DFT results

Sc2S3 (space group Fddd), Sb substituting for Sc (site 1 of 2), 1 in 16 by HSE06 -> calculated widest DOS gap near the Fermi level EF 1.667 eV, calculated energy gap between occupied and unoccupied states 1.667 eV [experimental value: undoped Sc2S3 (Fddd): band gap 2.53 eV (powder, diffuse reflection spectroscopy)]